Simulation summary

Crystal	Symmetry	System	Method	Remark	Result	expt.
NiYSb	F-43m, #216	-1.2% biaxial strain in the (001) plane	GGA-PBEsol	-	computed minimum vertical band gap 1.252 eV	-
monoclinic Cu2GeS3	-	+1.5% biaxial strain in the (010) plane, other dimensions held	M06-SX	-	computed minimum vertical band gap 1.419 eV	unstrained Cu2GeS3 (Cc): band gap = 1.59 eV (exciton photoluminescence)
Cu2BaGeS4	P3_121, #152	+1.6% biaxial strain in the (0001) plane, other dimensions held	HSE06	-	computed minimum vertical band gap 2.300 eV	unstrained Cu2BaGeS4 (P3121): band gap = 2.47 eV (powder)
Zn5Cd2STe6	R3m, #160	-	HSE06	-	computed minimum vertical band gap 1.134 eV	-
SrI2	P-62m, #189	-	HSE06	-	computed minimum vertical band gap 4.119 eV	-
AuSiAs	R3m, #160	-	DD-RSH-CAM	-	computed minimum vertical band gap 1.993 eV	-
ordered In0.8Al0.2As0.2Sb0.8	R3m, #160	-	r²SCANh+SOC	doubtful: the gap is so narrow that the bands may be crossed or inverted	computed minimum vertical band gap 0.120 eV	-
ordered Ge0.5Si0.5O2	I4_1md, #109	+2% uniaxial strain along [110]	evGW@r²SCAN	-	computed minimum vertical band gap 6.656 eV	-
ordered In0.5Al0.5P0.5As0.5	R3m, #160	at 1 GPa	r²SCAN	-	computed minimum vertical band gap 1.812 eV	-
alpha-CO	-	-	HSE06+D3	-	computed minimum vertical band gap 8.044 eV	-
LaAcK2Se4	P2/m, #10	-	DD-r²SCANH	-	computed minimum vertical band gap 3.917 eV	-
TiP2O6F2	P-3m1, #164	+1.5% biaxial strain in the (0001) plane	HSE06+D3	-	computed minimum vertical band gap 3.993 eV; strain energy Es 4.372 meV atom⁻¹; mean in-plane stress (negative in compression) 3.809 GPa	-
Ge9Si5	R3m, #160	-	HSEsol	-	computed minimum vertical band gap 1.233 eV	-
TiRuAl2	F-43m	at 8 GPa	HSE06	-	computed minimum vertical band gap 0.994 eV	-
HfSn3O8	C2/m, #12	on the lattice of Sn3GeO8	optB88-vdW	-	computed minimum vertical band gap 2.921 eV	-
AuNaF2	P6_3/mmc, #194	-	r²SCANh	-	computed minimum vertical band gap 1.710 eV; median photon energy hν for optical transitions 6.274 eV	-
Ba3Zr2SnO9	P-3m1	-	BLYP	-	computed minimum vertical band gap 4.083 eV	-
rhombohedral BiBaO3	R-3, #148	-	M06-SX	-	computed minimum vertical band gap 2.578 eV	-
ordered K0.5Cs0.5MgAs	P4mm, #99	-	PBEsol+D3	-	computed minimum vertical band gap 1.256 eV	-
ThK2GeSeS3	Pm, #6	-	DD-r²SCANH+SOC	-	computed minimum vertical band gap 3.160 eV	-
GaIrTiMg	F-43m, #216	-	vdW-DF3-opt1	-	computed minimum vertical band gap 1.139 eV	-
ordered Cd0.5Zn0.5Se0.25Te0.75	P-4m2, #115	-	r²SCAN	-	computed minimum vertical band gap 1.237 eV	-
BeS	P42/mnm	-	r²SCAN	-	computed minimum vertical band gap 4.391 eV	-
YCaAgF6	P3, #143	-	HSE06	-	computed minimum vertical band gap 5.717 eV	-